rhombohedral chromium(III) bromide by rVV10 => largest atomic spin magnetic moment 2.767 μ_B; vs expt.: ordered moment 2.83 μB (rhombohedral BiI3 type, for Cr, polarized neutron diffraction)
Cd2SeTe [P3m1] by AM05 => ΔHf -0.4 eV atom⁻¹
trigonal TiSiC2 [P3m1], keeping the MoSiC2 lattice by PBE => calculated minimum direct band gap 0.808 eV
half-Heusler PtMnSb by PET-OMat-S (machine-learned potential) => cell volume per atom 20 Å³/atom; vs expt.: volume 19.86 Å³/atom (diffraction)
monoclinic Pt3CoGeSi3 [Pm], biaxial ε∥ = +1%, (010) plane by PBE => cell volume per atom 15 Å³/atom
orthorhombic TiCsOSe [Pmm2] by vdW-DF2 => average DOS within approximately ±0.2 eV of the Fermi level 0.411 states/eV per atom, avg. Fermi velocity vF 1.647 10⁵ m/s, spin polarization near the Fermi level 82.26 %, largest atomic spin magnetic moment 0.904 μ_B
Pb6SiC3 [R3m] by rev-vdW-DF2 => cell volume per atom 23 Å³/atom
hexagonal VTiN2 [P-6m2], at 4 gigapascals by r2SCAN => average DOS within approximately ±0.2 eV of the Fermi level 0.510 states/eV per atom, avg. Fermi velocity vF 2.935 10⁵ m/s
rhombohedral ZnMgNBr [R3m], at 0.5 gigapascals by r²SCAN+D3(BJ) => a-axis lattice constant 3.337 Å, lattice parameter c 18.22 Å, calculated density 5.204 g cm⁻³, average nearest-neighbour interatomic distance 2.274 Å, minimum first-shell distance around Zn 2.092 Å, longest Zn–X distance (X = first-shell neighbor) 2.092 Å
CrSi [P63/mmc], spins alternating (0001) planes by PBE => largest atomic spin magnetic moment 1.730 μ_B, energy referenced to the state obtained from a ferromagnetic (FM) initial guess 5.58 meV per Cr atom
trigonal Ga3PAs2 [P3m1] by PBE => direction-averaged hole mass mh (harmonic mean) 0.086 m_e
monoclinic PtW2Si3 [Cm] by PBEsol => average DOS within approximately ±0.2 eV of the Fermi level 0.468 states/eV per atom